Calculations on MgZrN₂ [R3̄m] with DFT-r2SCAN yield a ρ_calc of 5.20 g/cm3 and a cohesive energy of 5.84 eV/atom.
Calculations on CdZnTeS [R3m] with r2SCAN+rVV10 yield a ρ_calc of 5.28 g/cm3, a signed distance to the hull of all other phases (positive above) of 73 meV per atom and a cohesive energy of 2.82 eV/atom.
Calculations on uzonite (tetraarsenic pentasulfide) with r2SCAN+rVV10 yield a magnitude of the lattice energy of 143.7 kJ/mol and an E_latt (no dispersion correction) of 56.9 kJ/mol.
With DFT-r2SCAN, we obtain for the (001) face of Zn₄TeSe₃ [I4̄2m] a surface formation energy of 0.54 J/m².
With DFT-r2SCAN, we obtain for VFe₃Si₂ [P3̄m1] an E_f of -0.32 eV/atom.
Calculations on CrF3 [R-3c] with r2SCAN+rVV10 yield a net magnetization of 0.00 μB/atom.
Calculations on Rb₃Au₃Sb₂ [R3̄m] with r2SCAN+rVV10 yield a volume of 32.2 Å^3/atom. Experiment gives it a volume of 32.49 Å³/atom (diffraction).
With the RPA on formation and cohesion (on r2SCAN's orbitals), we obtain for MgIrF6 [R-3] a cohesive energy E_coh from ACFDT-RPA of 3.93 eV/atom and a formation energy from exact exchange plus RPA correlation (EXX+RPA) of -2.31 eV/atom.